DFT results

Task: estimate the WC result for Al2AsSb (space group #156) (remark: without LO-TO splitting).
Answer: highest phonon wavenumber at q = 0 (without LO–TO splitting) 356 cm-1

Task: estimate the DFT (PBEsol) result for CeO2 (space group I41/amd) (remark: without LO-TO splitting).
Answer: highest phonon wavenumber at q = 0 (without LO–TO splitting) 474 cm-1
As measured, CeO2 (fluorite, Fm-3m) has a highest zone-centre phonon of 465 cm⁻¹.

Task: estimate the rigid-ion Morse (force field) result for SnSi3O8 (space group P3m1) (remark: without LO-TO splitting).
Answer: highest phonon wavenumber at q = 0 (without LO–TO splitting) 1134 cm-1

Task: estimate the DFT (LDA) result for B2 VRu ((001) in-plane biaxial strain of -1%) (remark: doubtful; without LO-TO splitting).
Answer: highest phonon wavenumber at q = 0 (without LO–TO splitting) 102 cm-1